Calculated properties

Crystal, Space group, Method, Atomic volume [Å^3/atom], experimental value
LuYV2O8, I-4m2, r2SCAN, 13.0, -
Na2PuS3, C2/m, r2SCAN, 23.0, -
TlBa2LaO5, Cmc21, r2SCAN, 17.9, -
Ti4NbCo, P4/mmm, r2SCAN, 16.0, -
BaCuAuSn2, I-4m2, r2SCAN, 25.4, -
CO2, Pa-3, r2SCAN+rVV10, 13.4, "volume 14.82 Å³/atom (150 K, diffraction)"
C14H14Cl2Zr, C2/c, r2SCAN+rVV10, 10.5, -
Bi7Sb5, Cm, r2SCAN+rVV10, 33.6, -